First-principles data

| formula | space group | system | method | remark | theoretical electronic band gap [eV] | experiment |
|---|---|---|---|---|---|---|
| FeTi2S4 | F-43m, #216 | +1.5% (111) biaxial strain | GGA-PBEsol | - | 0.00 | - |
| KBrCl6 | C2/m, #12 | - | revPBE0 | - | 4.13 | - |
| PbO | Amm2 | - | GGA-PBEsol | - | 0.78 | PbO (P4/nmm): band gap 1.94 eV (an indirect gap, at 300 K, by optical absorption, on a single crystal) |
| BeZnSe2 | Cm, #8 | +1.6% [010] uniaxial strain | r²SCAN0 | - | 4.52 | - |
| Ba3Ta2CrO9 | P-3m1, #164 | -1% [0001] uniaxial strain | HSE | - | 0.00 | - |
| Li2Ti7Nb6O30 | P3 | -3% uniaxial strain along [1-100] | DD-PBE0 | - | 4.16 | - |
| TiAuB | P-3m1, #164 | - | HSE | - | 0.00 | - |
| Rb3KMg2Pb2 | Pm, #6 | - | AM05 | - | 0.00 | - |
| C6H10Cl4N4Pt | P-1, #2 | at a pressure of 1.5 GPa | HISS | - | 4.70 | - |
| Na9NTe3 | Pm-3m, #221 | - | HSE | - | 1.56 | - |
| KAlO2 | Pbca | -1.6% biaxial strain in the (001) plane | GGA-PBEsol | - | 4.24 | - |
| BeMgGe2P4 | I-4 | on the lattice of BeCdGe2P4 | TM | - | 1.29 | - |
| SbS3 | P-1, #2 | - | HSE06+D3(BJ) | - | 1.40 | - |
| ZrNi2As2 | I4/mmm, #139 | - | HSE | - | 0.00 | - |
| V5CrMn6 | Immm | - | SCAN+rVV10 | - | 0.00 | - |
| Y4Sc3GaO12 | P-1, #2 | - | r²SCAN | - | 5.08 | - |
| K2BaIrO5 | Immm | +1% biaxial strain in the (001) plane, other dimensions held | vdW-DF-cx | - | 0.00 | - |
| delafossite CuAlO2 | R-3m, #166 | +3% [1-100] uniaxial strain | DD-PBE0 | doubtful: the result may owe much to the strain of another method's geometry | 3.51 | - |
| B2 RhIn | - | +0.5% [111] uniaxial strain | PBEsol+DMFT | - | 0.00 | - |
| Mg2MoO5 | Cmcm | - | DD-r²SCANH | - | 3.72 | - |
| BaLa2O4 | Cmcm, #63 | - | HSE | - | 3.86 | - |
| C4H12F4O2Se2Sn2 | P-1, #2 | at a pressure of 4 GPa | B1WC | - | 4.58 | - |
| NbW3S5Te3 | P3m1, #156 | +3% biaxial strain in (0001), no Poisson relaxation | TM | - | 0.00 | - |
| Sn2GeSi | P-6m2 | - | mBEEF | doubtful: the gap is so narrow that the bands may be crossed or inverted | 0.02 | - |
| Mg2ZnAl | P63/mmc, #194 | - | r²SCAN+D4 | - | 0.00 | - |
| Lu2S3 | Pnma, #62 | - | GGA-PBEsol | - | 0.44 | Lu2S3 (corundum, R-3c): band gap 3.18 eV |
| α-SnS | Pnma | +0.8% biaxial strain in the (001) plane | HSE | - | 1.51 | unstrained SnS (Pnma): band gap 1.06 eV (single crystal, XPS and inverse photoemission) |
| BaCoO2 | Cmme, #67 | -0.75% (010) biaxial strain | r²SCAN | doubtful: the run may have ended in a false, metastable or unconverged electronic or spin state | 0.00 | - |
| BeZn4Se5 | I-4, #82 | in the BeCd4Se5 lattice | GLLB-SC | - | 1.92 | - |
| La4Zn4Mg3In | Pm, #6 | - | HSE | - | 0.00 | - |
| NbHf2Se2Te4 | P3m1 | - | HSE | - | 0.00 | - |
| Sc2Rh4Au2B | I4/mmm | - | HSE | - | 0.00 | - |